| Crystal | Symmetry | Case | Theory | Remark | Result | lab value |
|---|---|---|---|---|---|---|
| Ni2MnFe | P4/mmm | - | revPBE | - | mean density of states in a window of roughly ±0.2 eV centred on EF 0.757 states/eV per atom; Fermi-surface average of vF 3.460 10⁵ m/s; spin polarization near EF -37.54 %; maximum site-projected spin moment 3.254 μ_B | - |
| calcium silver cobalt arsenide (CaAgCoAs2) | I-4m2, #119 | ε_biax = -2.25% in the (110) plane | PBEsol | not the ground state | mean density of states in a window of roughly ±0.2 eV centred on EF 0.665 states/eV per atom; spin polarization near EF -43.46 %; maximum site-projected spin moment 0.729 μ_B; E_strained − E_unstrained 4.331 meV/atom; avg. in-plane stress (+ = tension) -1.798 GPa | - |
| ScNbSiGe | Pmc21 | on the lattice of ScVSiGe | PBE | - | mean density of states in a window of roughly ±0.2 eV centred on EF 0.227 states/eV per atom | - |
| lanthanum silver zinc antimonide (La2AgZnSb4) | P-4m2, #115 | (001) biaxial strain, ε∥ = -3%, ε⊥ = 0 | PBE | - | mean density of states in a window of roughly ±0.2 eV centred on EF 0.215 states/eV per atom; E_strained − E_unstrained 25.83 meV/atom; avg. in-plane stress (+ = tension) -5.286 GPa | - |
| Na2ZnGe | Cmcm | - | PBE | doubtful | mean density of states in a window of roughly ±0.2 eV centred on EF 0.082 states/eV per atom | - |
| wüstite (iron(II) oxide) | - | - | RPBE | - | mean density of states in a window of roughly ±0.2 eV centred on EF 0.612 states/eV per atom; Fermi-surface average of vF 3.113 10⁵ m/s; spin polarization near EF -99.92 %; maximum site-projected spin moment 3.738 μ_B | ordered moment = 4.03 μB (for Fe, for the composition Fe₀.₉₉O, at 8 K, by neutron diffraction, on a powder) |
| vanadium tungsten oxide (VWO5) | Amm2, #38 | - | LAK | - | mean density of states in a window of roughly ±0.2 eV centred on EF 0.177 states/eV per atom; spin polarization near EF 83.96 %; maximum site-projected spin moment 0.946 μ_B | - |
| intermetallic In3Ga | Cmmm, #65 | at 1 GPa | PBEsol | - | mean density of states in a window of roughly ±0.2 eV centred on EF 0.430 states/eV per atom | - |
| A15 Nb3Ga | - | - | r2SCAN | - | mean density of states in a window of roughly ±0.2 eV centred on EF 1.434 states/eV per atom | - |
| copper gold bromide (CuAuBr2) | R-3m, #166 | - | PBEsol | - | mean density of states in a window of roughly ±0.2 eV centred on EF 0.332 states/eV per atom; Fermi-surface average of vF 3.244 10⁵ m/s | - |
| intermetallic NbTa2Al6 | C222, #21 | - | WC | - | mean density of states in a window of roughly ±0.2 eV centred on EF 0.728 states/eV per atom | - |
| palladium nickel germanide (PdNiGe2) | P21/m, #11 | ε_biax = -1.5% in the (001) plane | PBEsol | - | mean density of states in a window of roughly ±0.2 eV centred on EF 0.336 states/eV per atom | - |
| SnTe2 (tin ditelluride) | P63mc, #186 | - | PBE+D3(BJ) | doubtful | mean density of states in a window of roughly ±0.2 eV centred on EF 0.535 states/eV per atom | - |
| Li3Cd | Fm-3m | - | PBE | - | mean density of states in a window of roughly ±0.2 eV centred on EF 0.441 states/eV per atom; Fermi-surface average of vF 7.897 10⁵ m/s | - |
| Se (selenium) | C2/m, #12 | at 3 GPa | PBE | doubtful | mean density of states in a window of roughly ±0.2 eV centred on EF 0.170 states/eV per atom | - |
| V3Si | Fm-3m | - | PBEsol | - | mean density of states in a window of roughly ±0.2 eV centred on EF 1.228 states/eV per atom; Fermi-surface average of vF 2.081 10⁵ m/s | - |